DFT results

r2SCAN+U run on orthorhombic SrLaNiO₄ (Cmcm) finished: B/G = 1.88, speed of sound (longitudinal) = 6.29 km s⁻¹, transverse acoustic velocity = 3.51 km s⁻¹, average speed of sound = 3.91 km s⁻¹, T_Debye = 495 K, minimum phonon thermal conductivity = 1.3 W/m·K; vs experiment: SrLaNiO4 (tetragonal K2NiF4 type, I4/mmm): Debye temperature 405 K (ceramic, calorimetric, low-temperature specific heat below 16 K)
r2SCAN run on hexagonal LaY₃ (P6₃/mmc) (remark: metallic, and in good metals electrons carry most of the heat) finished: B/G = 1.53, speed of sound (longitudinal) = 3.75 km s⁻¹, transverse acoustic velocity = 2.21 km s⁻¹, average speed of sound = 2.45 km s⁻¹, T_Debye = 222 K, minimum phonon thermal conductivity = 0.42 W/m·K
r2SCAN run on MnCoAs (P-62m) (remark: metallic, and in good metals electrons carry most of the heat) finished: B/G = 2.14, speed of sound (longitudinal) = 5.23 km s⁻¹, transverse acoustic velocity = 2.80 km s⁻¹, average speed of sound = 3.13 km s⁻¹, T_Debye = 395 K, minimum phonon thermal conductivity = 1.1 W/m·K
r2SCAN run on MoNi2Rh (Pnma) (remark: metallic, and in good metals electrons carry most of the heat) finished: B/G = 2.75, speed of sound (longitudinal) = 6.11 km s⁻¹, transverse acoustic velocity = 3.02 km s⁻¹, average speed of sound = 3.39 km s⁻¹, T_Debye = 436 K, minimum phonon thermal conductivity = 1.3 W/m·K
r2SCAN run on La3Rh2Ir7 (R-3m) (remark: metallic, and in good metals electrons carry most of the heat) finished: B/G = 3.27, speed of sound (longitudinal) = 4.32 km s⁻¹, transverse acoustic velocity = 2.01 km s⁻¹, average speed of sound = 2.27 km s⁻¹, T_Debye = 256 K, minimum phonon thermal conductivity = 0.67 W/m·K
r2SCAN run on hexagonal TiAgZn₄ (P6/mmm) (remark: metallic, and in good metals electrons carry most of the heat) finished: B/G = 2.09, speed of sound (longitudinal) = 4.68 km s⁻¹, transverse acoustic velocity = 2.53 km s⁻¹, average speed of sound = 2.82 km s⁻¹, T_Debye = 340 K, minimum phonon thermal conductivity = 0.89 W/m·K
r2SCAN run on Sc3Ag2Zn4 (C2/m) (remark: metallic, and in good metals electrons carry most of the heat) finished: B/G = 1.97, speed of sound (longitudinal) = 4.78 km s⁻¹, transverse acoustic velocity = 2.63 km s⁻¹, average speed of sound = 2.93 km s⁻¹, T_Debye = 335 K, minimum phonon thermal conductivity = 0.82 W/m·K
r2SCAN run on tetragonal LaYZr₂ (P4mm) (remark: metallic, and in good metals electrons carry most of the heat) finished: B/G = 2.22, speed of sound (longitudinal) = 3.33 km s⁻¹, transverse acoustic velocity = 1.77 km s⁻¹, average speed of sound = 1.98 km s⁻¹, T_Debye = 190 K, minimum phonon thermal conductivity = 0.40 W/m·K
r2SCAN run on Y2CoSb (P21/m) (remark: metallic, and in good metals electrons carry most of the heat) finished: B/G = 1.75, speed of sound (longitudinal) = 4.56 km s⁻¹, transverse acoustic velocity = 2.59 km s⁻¹, average speed of sound = 2.88 km s⁻¹, T_Debye = 296 K, minimum phonon thermal conductivity = 0.65 W/m·K
r2SCAN+rVV10 run on monoclinic Ba₃Sb₂S₇ (C2/c) finished: B/G = 1.60, speed of sound (longitudinal) = 3.56 km s⁻¹, transverse acoustic velocity = 2.08 km s⁻¹, average speed of sound = 2.30 km s⁻¹, T_Debye = 223 K, minimum phonon thermal conductivity = 0.46 W/m·K
r2SCAN run on ZrPdAgZn (F-43m) (remark: metallic, and in good metals electrons carry most of the heat) finished: B/G = 7.36, speed of sound (longitudinal) = 4.21 km s⁻¹, transverse acoustic velocity = 1.43 km s⁻¹, average speed of sound = 1.62 km s⁻¹, T_Debye = 188 K, minimum phonon thermal conductivity = 0.60 W/m·K
r2SCAN run on monoclinic W₃Mo (Cm) (remark: metallic, and in good metals electrons carry most of the heat) finished: B/G = 2.01, speed of sound (longitudinal) = 5.50 km s⁻¹, transverse acoustic velocity = 3.01 km s⁻¹, average speed of sound = 3.35 km s⁻¹, T_Debye = 398 K, minimum phonon thermal conductivity = 1.0 W/m·K